Computed values

crystal	space group	method	result	observed
Be3Al2Si6O18	P6/mcc	AM05	a 9.258 angstrom; cell length c 9.254 angstrom	a = 9.215, c = 9.19 Å (beryl, 298 K)
orthorhombic BeSiN2	Pna21	rVV10	a 5.015 angstrom; b-axis length 5.792 angstrom; cell length c 4.722 angstrom	a = 4.977, b = 5.747, c = 4.674 Å (diffraction, on the paper's own axes)